Computed values

Task: estimate the MS2 result for NaCl-type cerium monosulfide.
Answer: volume 24.0 Å³/atom
Experimentally, CeS (Fm-3m) has a volume of 24.11 Å³/atom (diffraction).

Task: estimate the BEEF-vdW result for pentaniobium trisilicide (I4/mcm).
Answer: volume 16.2 Å³/atom
Experimentally, it has a volume of 15.91 Å³/atom (diffraction).

Q: What does r2SCAN+D4 give for hafnium indium carbide MAX phase?
A: The volume is 17.5 Å³/atom.

Q: What does HSE06+D3 give for CsSmCdSe3 (Cmcm)?
A: The volume is 30.5 Å³/atom.
Experiment gives it a volume of 31.66 Å³/atom (153 K, diffraction).

Q: What does r2SCAN+D4 give for Rb2Cu2TiS4 (P42/mcm)?
A: The volume is 22.7 Å³/atom.
In experiments on it, the volume is 22.95 Å³/atom (153 K, diffraction).

Task: estimate the DFT-r2SCAN result for PdTe2 (P-3m1).
Answer: volume 25.1 Å³/atom
As measured, it has a volume of 23.90 Å³/atom (113 K, diffraction).

Task: estimate the DFT-PBE result for CsGeI3 (R3m).
Answer: volume 45.8 Å³/atom
Experiment gives it a volume of 42.79 Å³/atom (293 K, diffraction).

Task: estimate the DFT-PBE result for yttrium gallium garnet (Y3Ga5O12).
Answer: volume 12.0 Å³/atom
Measurements on Y3Ga5O12 (Ia-3d) find a volume of 11.55 Å³/atom (diffraction).

Task: estimate the AM05 result for NaFeO2 (Pna21).
Answer: volume 13.5 Å³/atom
As measured, it has a volume of 13.60 Å³/atom (diffraction).

Task: estimate the r2SCAN0 result for CoCO3 (R-3c).
Answer: volume 9.2 Å³/atom
As measured, it has a volume of 9.37 Å³/atom (diffraction).

Task: estimate the r2SCAN+D4 result for Ga2Sn2S5 (Pna21).
Answer: volume 23.9 Å³/atom
Experiment gives Ga2Sn2S5 (Pna21) a volume of 23.33 Å³/atom (diffraction).

Q: What does PBE+U give for orthorhombic tungsten telluride?
A: The volume is 33.8 Å³/atom.

Task: estimate the vdW-DF3-opt2 result for orthorhombic silicon disulfide (Ibam).
Answer: volume 23.8 Å³/atom
When it is measured, the volume is 24.65 Å³/atom (diffraction).

Q: What does r2SCAN+D3 give for face-centered cubic iridium?
A: The volume is 14.1 Å³/atom.
When Ir (Fm-3m) is measured, the volume is 14.15 Å³/atom (diffraction).

Task: estimate the optB88-vdW result for rock-salt TiN (Fm-3m).
Answer: volume 9.6 Å³/atom
In experiments on it, the volume is 9.49 Å³/atom (diffraction).

Q: What does rVV10 give for KYbW2O8 (C2/c)?
A: The volume is 13.3 Å³/atom.